Computed values

MACE-MPA-0 (machine-learned potential) gives Ag a VRH shear modulus G of 26.23 GPa, an aggregate Young's modulus Y (VRH) of 71.14 GPa, a C11 of 100.3 GPa, a C12 of 73.50 GPa and a C44 of 40.98 GPa. In experiments on it, the shear modulus is 30.3 GPa (293 K, isotropic aggregate), the Young's modulus is 75.8 GPa (fcc, average), the C11 is 124 GPa (fcc, 298 K), the C12 is 93.4 GPa (A1, single crystal, 298 K, adiabatic) and the C44 is 46.5 GPa (single crystal, 300 K).

SevenNet-l3i5 (machine-learned potential) predicts that Mn2 O6 Sn1 Ti1 (R3, No. 146) has a VRH shear modulus G of 48.21 GPa, an aggregate Young's modulus Y (VRH) of 131.0 GPa, a C11 of 255.9 GPa, a C12 of 141.7 GPa, a C13 of 103.0 GPa and a C33 of 206.5 GPa.

DFT-PBE gives HfSi3O8 (P2/m) a VRH shear modulus G of 157.6 GPa, an aggregate Young's modulus Y (VRH) of 391.3 GPa, a ν<sub>VRH</sub> of 0.241, a polycrystalline longitudinal sound velocity of 8.860 km/s and an isotropic aggregate V<sub>S</sub> of 5.173 km/s.

PBE+D3(BJ) predicts that Ga1 In1 Se2 (R3m, No. 160) has a VRH shear modulus G of 16.96 GPa, an aggregate Young's modulus Y (VRH) of 42.58 GPa, a C11 of 75.91 GPa, a C12 of 21.76 GPa and a C13 of 12.56 GPa.

EAM (force field) gives Fe2 Ni5 Pt1 (Pmmm, No. 47) a VRH shear modulus G of 63.23 GPa, an aggregate Young's modulus Y (VRH) of 169.3 GPa, a ν<sub>VRH</sub> of 0.339, a polycrystalline longitudinal sound velocity of 4.846 km/s, an isotropic aggregate V<sub>S</sub> of 2.394 km/s and a Debye temperature Θ<sub>D</sub> from the average sound velocity of 356.6 K.

Tersoff (force field) gives 4H-Ge (P63/mmc) (started as P63/mmc) a VRH shear modulus G of 58.07 GPa, an aggregate Young's modulus Y (VRH) of 138.8 GPa, a C11 of 156.6 GPa, a C12 of 39.41 GPa, a C13 of 31.24 GPa and a C33 of 164.9 GPa. Experiment gives Ge (Fd-3m) a Young's modulus of 129 GPa. Experiment gives Ge (cubic, Fd-3m) a shear modulus of 53.82 GPa (298 K).

PET-OMAD-S (machine-learned potential) gives Li6SiWSe8 (P-42m) a VRH shear modulus G of 2.89 GPa, an aggregate Young's modulus Y (VRH) of 7.82 GPa, a C11 of 21.02 GPa, a C12 of 3.26 GPa, a C13 of 2.08 GPa and a C33 of 21.90 GPa.

PET-OMat-S (machine-learned potential) gives HfNiSi2 (Pmn21) a VRH shear modulus G of 55.03 GPa and an aggregate Young's modulus Y (VRH) of 146.6 GPa.